optB88-vdW predicts that Mg2Zn2S3Se (space group Amm2) has a conduction-band effective mass of 0.19 m_0. PBE predicts that Si2CGe (space group R3m) ((0001) in-plane biaxial strain of +3%) has a N(E) within ~0.2 eV of EF of 0.067 states/eV per atom, a strain energy per atom of 17.89 meV atom⁻¹ and a half-trace of the in-plane stress tensor (compression negative) of 5.944 GPa. MACE-MPA-0 (machine-learned potential) predicts that Rb4SnO4 (space group P-1) (under uniaxial strain of +3% in the [100] direction) has a strain energy per atom of 0.826 meV atom⁻¹ and a uniaxial stress (tension positive) of -0.137 GPa. PBE+D3(BJ) predicts that rhombohedral SbI3 (space group R-3) (-0.5% biaxial strain in the (0001) plane) has a cell volume per atom of 40 Å^3/atom. Experiment gives unstrained SbI3 (R-3) a volume of 42.20 Å³/atom (diffraction).